DFT results

We ran r2SCAN+rVV10 on KNbS2 (P63/mmc) and found that its energy of formation is -1.42 eV per atom.
When CdTe (P6422) is calculated with r2SCAN+rVV10, the static permittivity is 17.7. As measured, CdTe (zincblende, F-43m) has a static permittivity of 10.2 (300 K).
We ran r2SCAN, for the best-conducting or the mean polarisation on LiPd2Al (Fm-3m) (remark: above a zero of ε1 at 4.10 eV that is too damped to count) and found that its energy of the lowest plasmon for the best-conducting or the mean polarisation is 16.99 eV.
When Sr2MgAl3 (R-3m) is calculated with DFT (r2SCAN), the volume is 25.1 Å³ per atom. In experiments on Sr2MgAl3 (P63/mmc), the volume is 29.69 Å³/atom (293 K, diffraction).